Calculated properties

Compound & Symmetry & Case & experiment & Functional & Result \\
\hline
MgIn2TiN4 & P-6m2 & Ge substituting for In, 1 in 8 & - & PBEsol & lattice constant a 3.501 Å; lattice constant c 9.708 Å; mean distance from the doped site to its 4 nearest neighbours 1.895 Å; change in volume per atom -2.276 % \\
C49 titanium disilicide & Cmcm & - & density 3.9 g/cm³ (C49); TiSi2 (Cmcm): a = 3.55, b = 13.49, c = 3.55 Å (film, X-ray diffraction, on the paper's own axes) & LDA & lattice constant a 3.488 Å; lattice constant b 13.26 Å; lattice constant c 3.530 Å; density 4.231 g/cm³; mean distance to the nearest neighbour 2.466 Å; shortest distance between two atoms 2.373 Å \\
beta-tin nitride & - & substitutional Ga on the Sn site, site fraction 1/12 & - & r2SCAN & lattice constant a 8.818 Å; lattice constant c 3.411 Å; mean distance from the doped site to its 4 nearest neighbours 1.939 Å; change in volume per atom -1.453 % \\
ordered Sn0.1Ge0.6Si0.3 & R3m & substitutional Bi on the Ge site (site 3 of 6), site fraction 1/18 & - & r2SCAN & lattice constant a 4.061 Å; lattice constant c 49.72 Å; mean distance from the doped site to its 4 nearest neighbours 2.729 Å; change in volume per atom 2.560 % \\